Calculated properties

DFT-HSE06 predicts that gamma′-Ni3Al in Pm-3m has an electronic density of states near the Fermi level (within about 0.4 eV) of 0.239 states/eV per atom, a spin polarization near the Fermi level of 5.41 % and a largest local spin magnetic moment μ<sub>spin</sub> of 0.522 Bohr magnetons. As measured, Ni3Al (Pm-3m) has an ordered moment of 0.075 μB (cubic Cu3Au type (L1_2), for Ni, magnetisation).
DFT-PBEsol predicts that Sc2S2Se in Immm has an electron band mass of 0.42 m_0.
DFT-r2SCAN predicts that a neutral Sb monovacancy (V<sub>Sb</sub>) (next to 1 Al and 3 Ga) in Al2 Ga4 P3 Sb3 in No. 6 (24-atom supercell) has an average displacement of first-nearest-neighbor atoms away from the defect site of -0.180 Å and a largest atomic shift in the host crystal of 0.376 Å.
DFT-PBEsol predicts that LaGa2Al2 in I4/mmm has an electronic density of states near the Fermi level (within about 0.4 eV) of 0.436 states/eV per atom.